Calculated properties

In2Se3 (diindium triselenide) in R3m by HSE06 → Heyd–Scuseria–Ernzerhof (HSE06) energy gap Eg 1.34 eV; vs experiment: band gap 1.25 eV (alpha (3R), rhombohedral layered, 300 K, scanning tunnelling spectroscopy)
AlFeMnO4 in Imma by HSE06 → Heyd–Scuseria–Ernzerhof (HSE06) energy gap Eg 1.88 eV
EuH2 (europium(II) hydride) in Pnma by HSE06 → Heyd–Scuseria–Ernzerhof (HSE06) energy gap Eg 1.74 eV; vs experiment: band gap 1.85 eV (optical absorption)
VAg2O4 in C2/m by HSE06 → Heyd–Scuseria–Ernzerhof (HSE06) energy gap Eg 1.02 eV
CoRh2Se4 in Fd-3m by HSE06 → Heyd–Scuseria–Ernzerhof (HSE06) energy gap Eg 1.19 eV
OsBrF5 in P4/n by HSE06 → Heyd–Scuseria–Ernzerhof (HSE06) energy gap Eg 0.26 eV
MnCoK2O4 in I-4 by HSE06 → Heyd–Scuseria–Ernzerhof (HSE06) energy gap Eg 1.18 eV
K13Fe4O17 in P-1 by HSE06 → Heyd–Scuseria–Ernzerhof (HSE06) energy gap Eg 2.02 eV
BaFeSi2O6 in I4/m by HSE06 → Heyd–Scuseria–Ernzerhof (HSE06) energy gap Eg 4.27 eV
EuLaKF6 in P-6 by HSE06 → Heyd–Scuseria–Ernzerhof (HSE06) energy gap Eg 3.28 eV
antiferrodistortive strontium titanium oxide by HSE06 → Heyd–Scuseria–Ernzerhof (HSE06) energy gap Eg 3.39 eV; vs experiment: band gap 3.25 eV (perovskite, single crystal, 8 K, time-gated photoluminescence)
CuPt3O6 in Cmmm by HSE06 → Heyd–Scuseria–Ernzerhof (HSE06) energy gap Eg 0.15 eV
TcCr2O6 in P42/mnm by HSE06 → Heyd–Scuseria–Ernzerhof (HSE06) energy gap Eg 0.19 eV
EuSO4 (europium(II) sulfate) in I41/a by HSE06 → Heyd–Scuseria–Ernzerhof (HSE06) energy gap Eg 4.31 eV
Co2F5 in Cm by HSE06 → Heyd–Scuseria–Ernzerhof (HSE06) energy gap Eg 1.36 eV
Co3K5O8 in I-4 by HSE06 → Heyd–Scuseria–Ernzerhof (HSE06) energy gap Eg 2.89 eV